DFT results

Crystal & Space group & Case & lab value & Theory & Remark & Result \\
\hline
ζ′-SnAu$_{5}$ & - & - & - & WC & - & electronic density of states near the Fermi level (within about 0.2 eV) 0.288 states/eV per atom \\
PbCdSSe & R3m, #160 & +1.6% (0001) biaxial strain, out-of-plane dimension fixed & - & CHGNet 0.3.0 (machine-learned potential) & - & strain-induced change in total energy 3.603 meV/atom; average in-plane stress (tensile positive) 1.336 GPa \\
ZrAl$_{2}$PbO$_{6}$ & R32, #155 & - & - & SevenNet-0 (machine-learned potential) & - & volume 10.7 Å^3/atom \\
NiPtSi & F-43m, #216 & - & - & DFT (PBE) & - & lattice constant a 5.617 Å; volumetric mass density 10.57 g/cc; avg. NN distance r$_{NN}$ 2.432 Å; minimum distance from Si to its nearest neighbors 2.432 Å; largest Si–ligand distance in the first coordination shell 2.432 Å \\
AlGa$_{3}$AsSb$_{3}$ & R3m, #160 & - & - & PET-MAD-S 1.6+D3(BJ) (machine-learned potential) & - & bulk modulus 57 GPa \\
SnGeBi$_{2}$Te$_{5}$ & R3m, #160 & -1.5% (0001) biaxial strain, out-of-plane dimension fixed & - & DFT (LDA) & - & calculated band gap 0.00 eV \\
WMo2Si6 & C222 & +1.5% biaxial strain in the (010) plane & - & DFT (PBEsol) & - & calculated band gap 0.00 eV \\
AlGa$_{6}$P$_{7}$ & R3m, #160 & +1% strain applied along the [11-20] axis & - & GFN1-xTB (tight binding) & - & strain-induced change in total energy 0.696 meV/atom; σ (uniaxial, tension positive) 0.995 GPa \\
β-iron monoboride & - & (001) in-plane biaxial strain of +1% & unstrained FeB (Pnma): volume = 8.23 Å³/atom (300 K, diffraction) & DFT (PBE) & - & volume 8.1 Å^3/atom \\
ZnTe & F-43m & -1% biaxial strain in the (111) plane & - & PET-OMat-S+D3(BJ) (machine-learned potential) & - & strain-induced change in total energy 1.634 meV/atom; average in-plane stress (tensile positive) -0.947 GPa \\
WMo$_{3}$Se$_{8}$ & Imm2, #44 & - & - & PBE+D3(BJ) & - & lattice constant a 3.279 Å; b-axis lattice constant 25.47 Å; length of lattice vector c 5.680 Å; volumetric mass density 7.723 g/cc; avg. NN distance r$_{NN}$ 2.529 Å; minimum distance from Se to its nearest neighbors 2.528 Å \\
mercury telluride & P3$_{2}$21, #154 & - & HgTe (F-43m): Poisson's ratio = 0.344 (isotropic average of measured elastic constants), longitudinal speed of sound = 2.76 km/s (298 K); HgTe (sphalerite, F-43m): Debye temperature = 144 K (0 K) & DFT (r2SCAN) & - & C$_{44}$ 14.96 GPa; Poisson's ratio from the Hill-averaged bulk and shear moduli 0.206; longitudinal sound speed in the polycrystalline material 1.776 km s⁻¹; polycrystalline transverse sound velocity 1.081 km s⁻¹; Θ$_{D}$ (elastic) 111.1 K \\
VZrSe$_{2}$Te$_{2}$ & - & isolated sheet & - & DFT (LDA) & doubtful & largest local magnetic moment (spin contribution) 0.728 Bohr magnetons \\
MnSnO4 & Cmmm & - & - & revPBE & doubtful: the gap is so narrow that the bands may be inverted & m$_{h}$* (harmonic average over directions) 2.330 m_0 \\
YLuO3 & P3m1 & +1% biaxial strain in the (11-20) plane & - & DFT (PBE) & - & strain-induced change in total energy 1.436 meV/atom; average in-plane stress (tensile positive) 1.929 GPa \\
Ga2Al3Sb5 & Imm2 & - & - & DFT (PBEsol) & - & volume 29.0 Å^3/atom \\
AlBN$_{2}$ & Cm, #8 & (001) in-plane biaxial strain of +0.5% & - & DFT (PBE) & - & static dielectric constant κ 11.0 \\
Cu$_{6}$S$_{4}$SeTe & P3m1, #156 & - & - & DFT (PBEsol) & - & C$_{33}$ 128.6 GPa; C$_{44}$ 14.26 GPa \\
Ag$_{4}$CaPSb & R3m, #160 & at the lattice parameters of SrAg$_{4}$PSb & - & DFT (PBEsol) & - & avg. NN distance r$_{NN}$ 2.741 Å; average Ca-site bond length (14 nearest neighbors) 3.410 Å \\
AgNSe$_{2}$ & Imm2, #44 & - & - & r²SCAN+D3(BJ) & - & electronic density of states near the Fermi level (within about 0.2 eV) 0.421 states/eV per atom; Fermi-surface average of v$_{F}$ 5.227 10⁵ m/s \\
SnGe$_{3}$ & P-4m2, #115 & ordered, space group Pmm2 & - & DFT (LDA) & doubtful: it includes the strain energy of another functional's geometry & ΔE vs. P-4m2 order -0.066 meV/atom \\
tantalum nitride & P6$_{3}$mc, #186 & - & TaN (P6/mmm): volume = 11.31 Å³/atom (diffraction) & DFT (PBE) & - & volume 13.2 Å^3/atom \\
Al$_{2}$InSc$_{3}$N$_{6}$ & Cm, #8 & (001) in-plane biaxial strain of +0.75% & - & DFT (PBEsol) & - & lowest zone-centre optic mode frequency (negative when imaginary) 133.7 cm⁻¹ \\
CoNbSi2 & Pmmm & on the lattice of CoVSi2 & - & DFT (PBE) & - & electronic density of states near the Fermi level (within about 0.2 eV) 0.516 states/eV per atom; Fermi-surface average of v$_{F}$ 2.942 10⁵ m/s; largest local magnetic moment (spin contribution) 0.000 Bohr magnetons \\
IrCo2Al & Immm & -0.5% uniaxial strain along [100] & - & DFT (PBEsol) & doubtful: the average over energy may be far from the value at the Fermi level itself, and can even change the other way & electronic density of states near the Fermi level (within about 0.2 eV) 1.042 states/eV per atom \\
ZnMgO$_{2}$ & P-6m2, #187 & (10-10) in-plane biaxial strain of -0.5% & Mg0.5Zn0.5O (alloy): band gap = 4.5 eV (film, metastable solid solution) & DFT (r2SCAN) & - & calculated band gap 1.78 eV \\
Cr$_{2}$I$_{2}$ClBr$_{3}$ & - & isolated sheet & - & hybrid DFT (HSE06) & doubtful & CBM depth below vacuum 4.62 eV \\
WC-type niobium nitride & P-6m2, #187 & - & - & DFT (PBE) & - & electronic density of states near the Fermi level (within about 0.2 eV) 0.114 states/eV per atom; energy relative to the rock-salt phase -175.1 meV/atom \\
Zn$_{4}$S$_{3}$Te & Cm, #8 & - & - & MACE-MPA-0 (machine-learned potential) & - & volume 22.4 Å^3/atom \\
Mo$_{4}$ZrHf & F-43m, #216 & - & - & DFT (PBEsol) & - & volume 17.7 Å^3/atom \\
In$_{4}$PAs$_{2}$Sb & Amm2, #38 & - & - & GFN1-xTB (tight binding) & without LO-TO splitting & maximum zone-center phonon frequency (no LO-TO splitting) 325 cm⁻¹ \\
Heusler InAg$_{2}$Sc & - & - & volume = 18.97 Å³/atom (diffraction) & PET-MAD-S 1.6 (machine-learned potential) & - & volume 19.2 Å^3/atom \\